* B₅As₂Sb₃ [Imm2]: PET-OMat-S (machine-learned potential) formation energy 0.27 eV/atom
* MgNiCuSn [F-43m]: r²SCAN formation energy -0.14 eV/atom
* BaGaAlTe₄ (barium gallium aluminum telluride) [P4/nbm]: HSE theoretical band gap 1.79 eV
* CaFeOS [P21]: BLYP+U net spin moment 0.00 μ_B/atom
* LaAu₂Si₂ (lanthanum gold silicide) [I4/mmm]: GGA-PBEsol formation energy -0.63 eV/atom
* YCo₂SiAs [Fmm2]: HSE net spin moment 0.52 μ_B/atom
* ZnBeSi₂As₄ [I4̄]: PET-MAD-S 1.6 (machine-learned potential) V/N 20.2 Å³ per atom
* Nb₃C₂As [P6₃/mmc]: r2SCAN+D3(BJ) near-Fermi-level density of states (DOS, window half-width ≈ 0.4 eV) 0.485 states/eV per atom
* cubic MgO₂, -1% (001) biaxial strain: HSE theoretical E_g^dir 6.325 eV; vs measured: MgO2 (Pa-3): optical gap = 4.41 eV (nanostructure, UV-Vis absorption)
* AgIr₇ intermetallic [P4/mmm], -1.5% (110) biaxial strain: BLYP near-Fermi-level density of states (DOS, window half-width ≈ 0.2 eV) 1.026 states/eV per atom, energy relative to the unstrained structure 9.148 meV per atom, average in-plane normal stress (+ tensile, − compressive) -6.263 GPa
* V₄GaSn intermetallic [P4/mmm]: GGA-PBEsol elastic modulus C33 263.2 GPa, elastic modulus C44 109.2 GPa, Hill-averaged Poisson ratio 0.274, longitudinal wave velocity of the polycrystalline aggregate 6.146 km s⁻¹, transverse sound velocity v_t of the polycrystalline aggregate 3.432 km s⁻¹, Debye characteristic temperature from elastic data 467.2 K
* MgHfRuRh intermetallic [F4̄3m]: PET-MAD-S 1.6 (machine-learned potential) lowest Γ-point phonon frequency excluding acoustic modes (imaginary reported as negative) 158.0 cm⁻¹
* CdBe₃S₂Te₂ [Pm]: r²SCAN electron band mass 0.25 m₀
* FeSbS [P2₁/c]: r²SCAN theoretical band gap 0.82 eV
* Ta3W2Ru [P4/mmm]: SOGGA theoretical band gap 0.00 eV
* ordered Ti₀.₂₅Zr₀.₇₅ [Pmm2]: HSE near-Fermi-level density of states (DOS, window half-width ≈ 0.2 eV) 0.613 states/eV per atom
* Zr2GaC [P63/mmc]: SevenNet-0 (machine-learned potential) V/N 17.4 Å³ per atom
* LiZnPO₄ [I4̄], -1% [100] uniaxial strain: r²SCAN lattice parameter c 7.454 Å, ρ 3.378 g cm⁻³, mean nearest-neighbour (NN) spacing 1.664 Å, minimum first-shell distance around Li 1.980 Å, longest Li bond length in the first coordination shell 1.983 Å, average transverse strain 0.334 %
* Zr4Pd4Li3Ag [Imm2]: r²SCAN formation energy -0.36 eV/atom
* ordered CdS₀.₂₅Te₀.₇₅ [Pmm2]: HISS+SOC theoretical band gap 1.43 eV
* NaAlMo₂O₈ (sodium aluminum molybdenum oxide) [P3̄m1]: PET-MAD-S 1.6 (machine-learned potential) V/N 13.9 Å³ per atom; vs measured: NaAlMo2O8 (C2/c): volume = 14.07 Å³/atom (diffraction)
* Ta₂RuAl₃ intermetallic [R3̄m]: HISS (remark: without LO-TO splitting) highest Γ-point phonon frequency 550 cm⁻¹
* rhombohedral Ba₂BiSbO₆, keeping the Sr₂BiSbO₆ lattice: GGA-PBEsol (remark: without LO-TO splitting) highest Γ-point phonon frequency 713 cm⁻¹
* BaAgZn₂Ga intermetallic [Imm2], at 2 gigapascals: LDA V/N 20.3 Å³ per atom
* RbTlAu2Te2 [C2/m]: LDA theoretical band gap 0.00 eV
* L10 AuCu [P4/mmm], uniaxial strain ∥ [110]: +2%, transverse dimensions constant: EAM (force field) energy relative to the unstrained structure 3.055 meV per atom, σ_uniaxial (tensile > 0) 3.365 GPa
* TaTiMo₂P₄ (tantalum titanium molybdenum phosphide) [Pmm2]: r²SCAN electron-phonon resistivity at 300 K 26.0 μΩ-cm
* FrScSe₂ (francium scandium selenide) [P6₃/mmc]: GGA-PBEsol V/N 28.7 Å³ per atom
* RuAl₂ intermetallic [Fddd], +1.5% [010] uniaxial strain: LAK V/N 14.1 Å³ per atom
* AuMg2AlTe4 [I-42m], at 1.5 GPa: GGA-PBEsol (remark: without LO-TO splitting) highest Γ-point phonon frequency 315 cm⁻¹
* ScPtPd₂ intermetallic [P4/mmm], at 10 gigapascals: HSE near-Fermi-level density of states (DOS, window half-width ≈ 0.2 eV) 0.437 states/eV per atom, ⟨v_F⟩ 5.464 10⁵ m/s
* MoP [Pnma]: HSE V/N 14.2 Å³ per atom; vs measured: MoP (P-6m2): volume = 14.35 Å³/atom (diffraction)